According to PBE+D3, BaCu2S2 (I4/mmm) (+1% uniaxial strain along [100]) has a volume of 19.1 Å³ per atom. Experiment gives unstrained BaCu2S2 (Pnma) a volume of 19.51 Å³/atom (diffraction).